DFT results

Ba3BeO3Te [#194] / DFT (PBE) / calculated density: 4.76 g cm⁻³ / E_compound − E_competing phases: 0 meV/atom / cohesion energy: 5.07 eV atom⁻¹
Hf3Ga2 [P4/mbm] / DFT (r2SCAN) / highest magnetic moment on any atom: 0.13 μB / net magnetization: 0.06 T / Fermi-level spin polarization magnitude: 15 % / ferromagnetic stabilization energy relative to the lowest competing magnetic order: 1 meV per magnetic atom
O3-type KCrO2 / DFT (r2SCAN) / calculated density: 4.28 g cm⁻³ / cohesion energy: 4.65 eV atom⁻¹
LiCuFe2Te2S2 [#17] / DFT (r2SCAN) / E_f: -0.48 eV atom⁻¹
Cs3NiCoO5 [#1] / r2SCAN+U / E_f: -1.28 eV atom⁻¹
CeHfF7 [P21] / DFT (r2SCAN) / incompressibility: 47 GPa
Ta3B8 [#69] / DFT (r2SCAN) / E_f: -0.61 eV atom⁻¹
Ni4MnCl10 [#12] / r2SCAN+U (remark: the magnetic order is undecided) / highest magnetic moment on any atom: 4.48 μB / net magnetization: 0.00 T / ferromagnetic stabilization energy relative to the lowest competing magnetic order: 0.0 meV per magnetic atom
K3As7 [#160], start: r²SCAN / GW (G0W0@r2SCAN) / calculated electronic band gap: 1.88 eV
Ba2BeBiN [#84] / r2SCAN+rVV10 / calculated density: 4.27 g cm⁻³ / E_compound − E_competing phases: 320 meV/atom / cohesion energy: 4.00 eV atom⁻¹
Sr2HfGeO6 [I4/m] / PBE0 / volume: 12.3 Å^3/atom
NpIr2Si2 [#139] / DFT (PBE) / calculated electronic band gap: 0.00 eV
RbMn4SbTe3 [#63] / r2SCAN+rVV10 / volume: 32.6 Å^3/atom
CaZn2F6 [#136] / DFT (r2SCAN) / volume: 12.8 Å^3/atom
LaBiO2Te [#63] / an optimally tuned hybrid (PBE-based) / tuned percentage of short-range HF exchange: 26.9 % / spread of the Wannier function used for tuning: 3.83 Å²
NaYCu2O4 [#123] / DFT (r2SCAN) / calculated smallest valence-to-conduction band separation at the same k-point: 1.11 eV
Ba2InPaO6 [Fm-3m] / DFT (r2SCAN) / magnetic moment: 0.00 μB/atom
TlIn2GaTe4 [I222] / DFT (r2SCAN) / calculated density: 6.46 g cm⁻³ / E_compound − E_competing phases: 57 meV/atom / cohesion energy: 2.77 eV atom⁻¹
NaCuFe2Se3S [Cm] / DFT (r2SCAN) / highest magnetic moment on any atom: 3.36 μB / net magnetization: 0.00 T / ferromagnetic stabilization energy relative to the lowest competing magnetic order: -407 meV per magnetic atom
Mn2V2O9 [#71] / r2SCAN+U / calculated density: 3.89 g cm⁻³ / E_compound − E_competing phases: 191 meV/atom
KZn4P3 [R-3m] / DFT (PBE) / calculated density: 3.99 g cm⁻³ / E_compound − E_competing phases: -10 meV/atom / cohesion energy: 2.29 eV atom⁻¹
Na4NiOF4 [#129] / DFT (r2SCAN) / volume: 11.2 Å^3/atom
Sr3Lu8O15 [Cm] / DFT (r2SCAN) / optical dielectric constant calculated with r2SCAN: 4.00
Mn3InB [#221] / DFT (r2SCAN) / calculated density: 6.79 g cm⁻³ / E_compound − E_competing phases: 54 meV/atom / cohesion energy: 3.81 eV atom⁻¹ / Fermi-level density of states: 0.37 per eV per atom
Zr3ON3Br [#63] / DFT (r2SCAN) / calculated smallest valence-to-conduction band separation at the same k-point: 2.41 eV
Ba2Pt3O8 [C2/m], compare: mixture / LDA against the same mixture / energy above the competing phase assemblage in the local-density approximation: 41 meV/atom
Ru2OsIr3Zn2 [#187] / DFT (PBE) / calculated density: 16.16 g cm⁻³ / E_compound − E_competing phases: -1 meV/atom / cohesion energy: 5.87 eV atom⁻¹ / Fermi-level density of states: 0.76 per eV per atom
KVCl3 [#62] / r2SCAN+U+rVV10 / calculated electronic band gap: 3.40 eV
BaMg2In2N4 [P-3m1] / a learned potential, which relaxed it where DFT didn't / volume from machine-learning force field relaxation without DFT refinement: 15.20 Å^3/atom / MLIP formation energy of the MLIP-relaxed structure: -0.482 eV atom⁻¹ / energy relative to competing phases after MLIP-only relaxation: 67 meV/atom
Fe2O(PO4) [#2] / r2SCAN+U / calculated density: 4.11 g cm⁻³; vs experiment: Fe2O(PO4) (Pnma): density = 4.18 g/cm³ (single crystal, direct density measurement)
RbPt2CdIn [#119] / DFT (r2SCAN) / shear modulus G: 23 GPa / elastic modulus (E): 61 GPa
ilmenite LiNbO3 / r2SCAN+rVV10 / volume: 11.0 Å^3/atom; vs experiment: volume = 11.26 Å³/atom (diffraction)